Simulation summary

According to DFT-HSE06, wolframite-type WMgO4 (ε_[010] = -1.5%, uniaxial) has a d_max from W to its first coordination shell of 2.116 Å and an average transverse strain of 0.432 %.

At the DFT-r2SCAN level, SnCu2Sb in P-6m2, hexagonal (at the lattice parameters of Ni2SnSb) (remark: doubtful) shows a ⟨vF⟩ of 9.499 10⁵ m/s.

At the DFT-PBEsol level, In2ScSiS2 in C2/c, monoclinic (at 1 GPa) shows a V/N of 20.9 Å^3/atom.

According to PET-OMat-S (machine-learned potential), InNi2U2 in P4/mbm, tetragonal has a V/N of 19.3 Å^3/atom.

At the HSE06+D3 level, C6Al2Cl10N2S4 in P-1, triclinic (at 1.5 GPa) (remark: doubtful) shows an average electron effective mass of 2.20 m_e.

At the DFT-PBEsol level, Ge2TiSnO6 in Fm-3m shows a formation energy per atom of -1.55 eV atom⁻¹.

According to DFT-r2SCAN, AlBiO3 in C2/m (-1% biaxial strain in the (001) plane) has a V/N of 12.0 Å^3/atom.

At the optB86b-vdW level, Pt3Se2 in R32, rhombohedral shows a formation energy per atom of -0.03 eV atom⁻¹.

At the DFT-PBEsol level, Ti3MoRu3Co in P4mm shows a bulk elastic modulus of 232 GPa.

At the r2SCAN+D3(BJ) level, V2WTaS8 in P3m1, trigonal shows a second-order elastic constant C13 of 8.43 GPa, a second-order elastic constant C33 of 51.35 GPa, a second-order elastic constant C44 of 12.33 GPa, a largest local magnetic moment (spin contribution) of 0.979 μB and a Poisson's ratio from the Hill-averaged bulk and shear moduli of 0.241.

According to r2SCAN+D3(BJ), TiZrHf4S2Se10 in P1, triclinic has a V/N of 24.2 Å^3/atom.

At the OFR2 level, Mo3Pt12Al in P4/mmm (on the lattice of Cr3Pt12Al) shows an electronic density of states near the Fermi level (within about 0.4 eV) of 0.853 states/eV per atom, a spin polarization P close to the Fermi level of 20.88 % and a largest local magnetic moment (spin contribution) of 1.463 μB.

At the r2SCAN+SOC level, Zr3O in R-3c, rhombohedral (ε_[11-20] = +0.75%, uniaxial) shows a V/N of 18.0 Å^3/atom. Experiment gives unstrained Zr3O (R-3c) a volume of 17.83 Å³/atom (diffraction).

According to PET-OMAD-S (machine-learned potential), Pb2CaS3 in I4/mmm, tetragonal has a formation energy per atom of -1.10 eV atom⁻¹.

According to DFT-PBEsol, GaNaPH in P6_3mc, hexagonal has a V/N of 16.9 Å^3/atom.

According to PET-OMat-S (machine-learned potential), YbIn2O4 in C2/m (+3% shear strain between [0001] and [1-100]) has an E_strain of 1.650 meV per atom and a shearing stress of 1.141 GPa.

At the LDA+SOC level, AuAgCs2Se2 in P-6m2, hexagonal (remark: doubtful: the gap is so narrow that the bands may be crossed or inverted) shows a calculated minimum vertical band gap of 0.077 eV.

At the r2SCAN-L level, SnPb2SSe2 in Imm2, orthorhombic (remark: doubtful: it includes the strain energy of another functional's geometry) shows a formation energy per atom of -0.59 eV atom⁻¹.

According to DFT-PBEsol, Al5AgNi2Co2 in P2/m, monoclinic (at the lattice parameters of Co2Ni2CuAl5) has a net magnetic moment μ of 0.05 Bohr magnetons per atom.

At the SOGGA level, VSrB4 in P6/mmm, hexagonal (at the lattice parameters of SrTiB4) shows an electronic density of states near the Fermi level (within about 0.2 eV) of 0.405 states/eV per atom.

At the MS-PBEl level, HfS2 in P6_3/mmc, hexagonal (at the lattice parameters of TiS2) shows an E_onset (α = 10 μm⁻¹) of 1.324 eV, a 589 nm reflectivity of 29.62 %, an index of refraction n for 589 nm light of 2.222, a 589 nm extinction coefficient of 1.499, an index of refraction n for 193 nm light of 2.699 and a 193 nm extinction coefficient of 1.621. In the lab, unstrained HfS2 (P-3m1) shows a refractive index of 2.49.

According to r2SCAN+D3(BJ), Cu3Nb2S8 in P-3m1 has a calculated density of 3.777 g/cm3, a mean nearest-neighbour (NN) spacing of 2.300 Å, a unit-cell parameter a of 7.267 Å, a lattice parameter c of 6.085 Å and an average nearest-neighbor distance at the 4-coordinate Cu site of 2.412 Å.

At the DFT-PBEsol level, ordered W0.5Mo0.5Ru in P4/mmm, tetragonal shows a Debye temperature from elastic constants of 430.9 K.

According to WC, Cd6S5Te in R3 has a V/N of 26.3 Å^3/atom.